Calculated properties

hexagonal ScAu2 [P6/mmm, #191], at p = 3 GPa | DFT (PBEsol) | density of states within about 0.2 eV of the Fermi level 0.789 states/eV per atom | mean Fermi velocity 4.113 10⁵ m/s | shear modulus (Hill average) 19.86 GPa | Young's modulus (Hill average) 56.80 GPa | elastic constant C11 225.6 GPa | elastic constant C12 209.1 GPa
monoclinic CrCoB8 [C2/m, #12] | r2SCAN+rVV10 | density of states within about 0.2 eV of the Fermi level 0.312 states/eV per atom
hexagonal TaNb2N3 [P-6m2, #187], (0001) in-plane biaxial strain of -3% | r2SCAN meta-GGA | strain normal to the (0001) plane 1.137 %
trigonal Mg4As2S [P3m1, #156], ordering with P3m1 symmetry, 25% of pairs unlike | PET-OMat-S (machine-learned potential) | volume 27.1 Å³ per atom
NiAs-type TiAs [P6_3/mmc, #194] | r2SCAN meta-GGA (remark: without LO-TO splitting) | highest zone-center phonon 270 cm⁻¹
tetragonal IrNiSi4 [P4/mmm, #123] | DFT (PBE) | formation energy -0.44 eV per atom
NiFe [P4/nmm], +1% biaxial strain in the (110) plane | DFT (PBE) | density of states within about 0.2 eV of the Fermi level 0.908 states/eV per atom | mean Fermi velocity 3.055 10⁵ m/s | spin polarisation near the Fermi level -54.49 % | largest spin moment on one atom 2.633 μB | energy relative to the unstrained cell 0.836 meV/atom | mean in-plane stress, positive in tension 1.198 GPa; vs experiment: unstrained NiFe (alloy, Fm-3m): ordered moment 2.6 μB (for Fe, neutron diffuse scattering)
MgSnO2 [P4mm] | r2SCAN+rVV10 | electron effective mass 0.49 electron masses
Mn2NiGaN [P4/mmm] | DFT (PBEsol) | bulk modulus 220 GPa
Dy2CF2 [P-3m1] | DFT (PBEsol) | volume 14.6 Å³ per atom
orthorhombic TiHf2NbO8 [Cmmm, #65] | DFT (PBEsol) | formation energy -3.23 eV per atom
hexagonal-diamond Ge [P63/mmc], +3.6% biaxial strain in the (0001) plane, other dimensions held | SevenNet-l3i5 (machine-learned potential) | energy relative to the unstrained cell 22.12 meV/atom | mean in-plane stress, positive in tension 3.785 GPa